crystal & space group & system & functional & remark & result & lab value \\
\hline
zirconium mononitride & P6$_{3}$/mmc, No. 194 & - & vdW-DF-cx & - & calculated VBM–CBM gap 0.0 eV & ZrN (Fm-3m): band gap 0 eV (a metal, no gap) \\
ZrNb$_{3}$Mo$_{2}$C$_{3}$ & P3m1, No. 156 & - & GGA-PBE & - & formation energy per atom -0.4 eV atom⁻¹ & - \\
HfMoN$_{2}$ & P4/mmm, No. 123 & - & r²SCAN & - & mean density of states in a window of roughly ±0.2 eV centred on E$_{F}$ 0.624 states/eV per atom; mean magnitude of the group velocity on the Fermi surface 5.136 10⁵ m/s & - \\
ferroelectric LN & R3c, No. 161 & ε = -3% along [1$\bar{1}$00], all other strain components zero & r²SCAN & without LO-TO splitting & highest optical phonon frequency at Γ 899 cm⁻¹ & unstrained LiNbO3 (R-3): highest zone-centre phonon 738 cm⁻¹ (powder, Raman scattering) \\
SrCaHf$_{2}$O$_{6}$ & I$\bar{4}$2m, No. 121 & - & GGA-PBE & doubtful & directionally averaged hole effective mass (harmonic mean) 0.918 m_0 & - \\
NaCuO & I4/mmm, No. 139 & +2% (001) biaxial strain, out-of-plane dimension fixed & DFT-LDA & - & calculated direct band gap 1.444 eV & - \\
ScInSe$_{2}$Te & - & ultrathin sheet, at the lattice parameters of ScAsSe$_{2}$Te & DFT-LDA & - & mean density of states in a window of roughly ±0.2 eV centred on E$_{F}$ 0.249 states/eV per atom & - \\
delta-molybdenum mononitride & P6$_{3}$mc, No. 186 & -4.5% uniaxial strain parallel to [0001] & GGA-PBE & doubtful: the average over energy may be far from the value at the Fermi level itself, and can even change the other way & mean density of states in a window of roughly ±0.4 eV centred on E$_{F}$ 0.368 states/eV per atom & - \\
SnWS2Se2 & P3m1 & - & optB88-vdW & - & formation energy per atom -0.3 eV atom⁻¹ & - \\
LaBiAl$_{2}$O$_{6}$ & Imm2, No. 44 & - & GGA-PBEsol & doubtful & directionally averaged hole effective mass (harmonic mean) 1.484 m_0 & - \\
B$_{3}$AlIn$_{2}$N$_{6}$ & P31m, No. 157 & - & SevenNet-l3i5 (machine-learned potential) & - & formation energy per atom -0.2 eV atom⁻¹ & - \\
ZnSiN2 & P-6m2 & - & revTPSS & - & mean density of states in a window of roughly ±0.2 eV centred on E$_{F}$ 0.264 states/eV per atom; mean magnitude of the group velocity on the Fermi surface 5.132 10⁵ m/s & - \\
SrBi$_{2}$O$_{6}$ & P$\bar{3}$1m, No. 162 & +1.5% uniaxial strain parallel to [0001] & BLYP & - & wavenumber of the lowest-lying optical phonon at the Brillouin zone centre (negative if imaginary) 69.95 cm⁻¹ & - \\
Pb2HfRuO6 & #12 & - & SevenNet-0 (machine-learned potential) & - & average volume per atom 13 A^3/atom & - \\
PtTaRu$_{2}$ & Fm$\bar{3}$m, No. 225 & - & GGA-PBE & - & average volume per atom 15 A^3/atom & - \\
VSnS2Se2 & - & sheet & GGA-PBEsol & doubtful & work function 5.4 eV & - \\
LiAuRe$_{2}$O$_{8}$ & I$\bar{4}$, No. 82 & - & LDA+U & - & calculated VBM–CBM gap 1.2 eV & - \\
titanium monosilicide & P6$_{3}$/mmc, No. 194 & - & rSCAN & - & calculated VBM–CBM gap 0.0 eV & TiSi (Pnma): band gap 0 eV (metallic, no gap) \\
Hg$_{2}$Ca$_{2}$AsSb & P4mm, No. 99 & at the lattice parameters of Na$_{2}$Ca$_{2}$AsSb & GGA-PBE & - & mean density of states in a window of roughly ±0.2 eV centred on E$_{F}$ 0.567 states/eV per atom & - \\
sodium tantalum oxide & R3c, No. 161 & - & BLYP & - & average volume per atom 13 A^3/atom & NaTaO3 (Pnma): volume 11.74 Å³/atom (diffraction) \\
HfSi$_{2}$O$_{6}$ & C2, No. 5 & - & GGA-PBEsol & doubtful & wavenumber of the lowest-lying optical phonon at the Brillouin zone centre (negative if imaginary) 68.64 cm⁻¹ & - \\
WMo6CrN8 & Pm & - & revPBE & - & mean density of states in a window of roughly ±0.4 eV centred on E$_{F}$ 0.456 states/eV per atom & - \\
IrPtSi2 & P21/m & +1% biaxial strain in the (010) plane & PET-MAD-S 1.6 (machine-learned potential) & - & average volume per atom 15 A^3/atom & - \\
Ca$_{2}$BiNbO$_{6}$ & Pmm2, No. 25 & - & GGA-PBEsol & doubtful & effective mass of electrons 2.26 m_0 & - \\